According to SevenNet-0 (machine-learned potential), InGa2AlO6 (space group R3) (remark: without LO-TO splitting) has a top optical phonon of 645 cm-1.
In experiments on LaGa2 (P6/mmm), a = 4.32, c = 4.427 Å (C32). According to PBEsol, LaGa2 (space group No. 191) has a lattice constant a of 4.295 Å, a lattice constant c of 4.369 Å, a density of 6.621 g/cm³ and a mean distance to the nearest neighbour of 2.755 Å.
At the PET-OMAD-S (machine-learned potential) level, Nb2MoN3 (space group No. 164) shows a volume of 10.3 Å³/atom.
In the lab, FeNi3 (Pm-3m) shows a = 3.545 Å (295 K). According to PBEsol, awaruite (FeNi3) has a lattice constant a of 3.487 Å, a density of 9.086 g/cm³, a mean distance to the nearest neighbour of 2.465 Å, a shortest distance from Ni to its first shell of neighbours of 2.465 Å and a longest distance from Ni to its first shell of neighbours of 2.465 Å.